TaHf (space group No. 65) was studied in DFT (PBE), where its electronic DOS in a window of about ±0.4 eV centered on the Fermi energy equals 1.573 states/eV per atom.
Within DFT (PBE), Fe (space group No. 139) (+2.25% shear, axes [110] and [001]) is found to have a theoretical band gap Eg of 0.00 eV. When unstrained Fe (Im-3m) is measured, the band gap is 0 eV (a metal, no gap).
B2 NbRu (space group Pm-3m) was studied in revPBE (remark: without LO-TO splitting), where its highest phonon wavenumber at q = 0 (without LO–TO splitting) equals 125 cm⁻¹.
In6S7 (space group P21/m) (on the lattice of In6Se7) was studied in HSEsol, where its theoretical band gap Eg equals 1.18 eV. In the lab, unstrained In6S7 (P21/m) shows a band gap of 0.64 eV (single crystal, electrical conductivity and Hall coefficient against temperature).
CaCNSb (space group R3m) (at 1 GPa) was studied in DFT (PBE), where its theoretical band gap Eg equals 0.32 eV.
C15 CaAl2 (space group Fd-3m) (at 2 GPa) was studied in DFT (PBEsol) (remark: without LO-TO splitting), where its highest phonon wavenumber at q = 0 (without LO–TO splitting) equals 381 cm⁻¹.
KI (space group No. 194) (pressurized to 2 GPa) was studied in DFT (PBE), where its minimum optical phonon frequency ω_min at the Γ point (imaginary modes negative) equals 58.47 cm⁻¹ and its ε∞ (isotropic average) equals 3.011. In the lab, KI (Fm-3m) at ambient pressure shows an electronic permittivity of 2.64.
Within HSE06 hybrid DFT, GaTlSeTe (space group No. 164) is found to have a theoretical band gap Eg of 0.00 eV.
Within r2SCAN meta-GGA, ScGa2Al3N6 (space group C2/m) is found to have an electron effective mass of 0.67 m0.
Within DFT (PBEsol), MgCu2-type V2Zr (-1.2% equibiaxial strain in (001)) is found to have an electronic DOS in a window of about ±0.2 eV centered on the Fermi energy of 1.844 states/eV per atom, a total energy per atom referenced to zero strain of 1.356 meV atom⁻¹ and an average in-plane stress (tensile positive) of -1.019 GPa.
Within DFT-LDA, AlBNAs (space group No. 187) (remark: without LO-TO splitting) is found to have a highest phonon wavenumber at q = 0 (without LO–TO splitting) of 970 cm⁻¹.
Within r2SCAN meta-GGA, cubic PbTiO3 (space group Pm-3m) is found to have a ρ_calc of 8.230 g/cc, an avg. NN distance rNN of 2.133 angstrom, a length of lattice vector a of 3.940 angstrom and a mean Pb-site bond distance (CN = 12) of 2.786 angstrom. Experimentally, it has a = 3.97 Å (cubic). Experimentally, PbTiO3 (P4mm) has a density of 7.9 g/cm³ (single crystal).
Within DFT (PBEsol), MoNbCN (space group No. 156) (+2% axial strain in the [1-100] direction) is found to have an electronic DOS in a window of about ±0.2 eV centered on the Fermi energy of 0.294 states/eV per atom, a total energy per atom referenced to zero strain of 4.997 meV atom⁻¹ and a σ (uniaxial, tension positive) of 7.715 GPa.
Within PW91, B1 LaP is found to have an average volume per atom of 27.7 Å3/atom. In experiments on LaP (Fm-3m), the volume is 27.18 Å³/atom (diffraction).
NbInO2Te2 (space group No. 4) (-2% axial strain in the [001] direction) was studied in DFT (PBEsol), where its length of lattice vector a equals 6.431 angstrom, its unit-cell edge length b equals 6.112 angstrom, its lattice parameter c equals 6.293 angstrom, its ρ_calc equals 6.745 g/cc, its avg. NN distance rNN equals 2.268 angstrom and its shortest O–neighbor distance in the first coordination shell equals 1.826 angstrom.
ordered Zn0.5Cd0.5Bi2O6 (space group No. 6) (-1.6% equibiaxial strain in (100)) was studied in RPBE (remark: doubtful: the gap is so narrow that the bands may be crossed or inverted), where its theoretical direct gap Eg,dir equals 0.109 eV.